Computed values

With PBEsol, we obtain for Ra2LaSbO6 (R-3) (+0.75% uniaxial strain along [11-20]) a lattice constant a of 6.152 Å, a c-axis lattice parameter of 14.98 Å, a D$_{calc}$ of 8.165 g/cm³, an avg. NN distance r$_{NN}$ of 2.229 Å, a shortest Ra–neighbor distance in the first coordination shell of 2.942 Å and a longest Ra–neighbour distance in the first coordination sphere of 3.241 Å. Calculations on Cd2ZnSSe2 (P3m1) with AM05 yield a calculated minimum direct band gap of 0.686 eV. With HSEsol, we obtain for herzenbergite (tin monosulfide) a calculated minimum direct band gap of 1.676 eV. In the lab, SnS (Pnma) shows a smallest direct gap of 1.3 eV (orthorhombic). With r2SCAN, we obtain for Hf$_{2}$SnN (R$\bar{3}$m) (on the lattice of Ti2SnN) a near-Fermi-level density of states (DOS, window half-width ≈ 0.2 eV) of 0.393 states/eV per atom and an average band velocity magnitude at E$_{F}$ of 6.866 10⁵ m/s. Calculations on Li2ZnSi (F-43m) with PET-OMat-S (machine-learned potential) yield an average volume per atom of 13.8 Å³/atom. When Li2ZnSi (P-3m1) is measured, the volume is 16.06 Å³/atom (diffraction). With PET-MAD-S 1.6 (machine-learned potential), we obtain for PtSeO$_{4}$ (I$\bar{4}$) a single-crystal elastic constant C44 of 29.59 GPa, a Hill-averaged Poisson ratio of 0.229, a longitudinal sound velocity v$_{l}$ (polycrystalline) of 3.961 km s⁻¹, a v$_{t}$ (polycrystal) of 2.350 km s⁻¹ and a θ$_{D}$^el of 326.4 K. Calculations on iron(III) tantalate (I$\bar{4}$m2) (-3.6% biaxial strain in the (001) plane, other dimensions held) with r²SCAN0 yield a max. atomic spin moment m$_{s}$ of 4.214 μ_B. When unstrained FeTaO4 (P42/mnm) is measured, the ordered moment is 2.96 μB (for Fe, 77 K). Calculations on CoNiHg2 (P4/mmm) with HISS (remark: not the ground state) yield a near-Fermi-level density of states (DOS, window half-width ≈ 0.2 eV) of 0.301 states/eV per atom, a spin polarization around the Fermi energy of 0.87 % and a max. atomic spin moment m$_{s}$ of 1.958 μ_B.